Computed values

compound & symmetry & system & theory & remark & result & measured \\
\hline
Mo3InTe3 & P63/m & - & PBE & without LO-TO splitting & ω$_{max}$(Γ) 268 cm-1 & - \\
NaAlSi & P4/nmm & +1% biaxial strain in the (110) plane, other dimensions held & PBE & - & avg. NN distance r$_{NN}$ 2.770 Å; shortest Si–X distance (X in the first shell) 2.583 Å; longest Si–neighbour distance in the first coordination sphere 2.583 Å & - \\
Co$_{2}$NiAg & P3m1 & -1% uniaxial strain along [0001] & PBEsol & - & unit cell dimension a 2.581 Å; c 16.67 Å; density ρ 9.822 g cm⁻³; avg. NN distance r$_{NN}$ 2.464 Å; shortest Ag–X distance (X in the first shell) 2.581 Å; longest Ag–neighbour distance in the first coordination sphere 2.724 Å & - \\
TiPtIr$_{2}$Si$_{4}$ & Pm & - & PBEsol & - & avg. NN distance at the Ir site (6 neighbors) 2.470 Å & - \\
orthorhombic perovskite potassium niobate & - & - & MACE-MPA-0 (machine-learned potential) & - & ΔE relative to Pm$\bar{3}$m -12.54 meV atom⁻¹ & - \\
antimony trioxide & P$\bar{3}$m1 & - & r2SCAN+D3(BJ) & - & volume 13.9 A^3/atom & Sb2O3 (Fd-3m): volume = 17.17 Å³/atom (diffraction) \\
silver nitrite & Imm2 & - & rVV10 & - & orientationally averaged effective hole mass (harmonic average) 1.701 m0 & - \\
Re$_{2}$Se$_{3}$Te & Pmn2$_{1}$ & - & PBEsol & doubtful: it includes the strain energy of another functional's geometry & heat of formation -0.04 eV per atom & - \\
Zn$_{2}$SSe & P3m1 & - & PBEsol & - & Hill-averaged shear modulus G$_{H}$ 30.61 GPa; E$_{Hill}$ 80.28 GPa; C11 113.8 GPa; C12 53.38 GPa; C13 41.95 GPa & - \\
MoSeTe & R3m & - & LDA & - & volume 21.7 A^3/atom & - \\
BaCaTi$_{2}$O$_{6}$ & P4/mmm & - & PBEsol & - & theoretical minimum vertical band gap 2.063 eV & - \\
cristobalite-type BPO4 & I-4 & - & PW91 & - & theoretical energy gap 7.32 eV & - \\
corundum-type In2O3 & R-3c & +2.4% biaxial strain in the (0001) plane & PET-OMAD-S+D3(BJ) (machine-learned potential) & - & volume 12.8 A^3/atom & unstrained In2O3 (R-3c): volume = 12.61 Å³/atom (diffraction) \\
KScZr$_{2}$O$_{6}$ & Pmm2 & - & r2SCAN & doubtful & orientationally averaged effective hole mass (harmonic average) 1.945 m0 & - \\
potassium tritelluride & Pnma & - & PBEsol & - & volume 36.1 A^3/atom & volume = 37.70 Å³/atom (diffraction) \\
Fe$_{3}$N$_{4}$ & Fd$\bar{3}$m & - & PBEsol & - & B$_{0}$ 299 GPa & - \\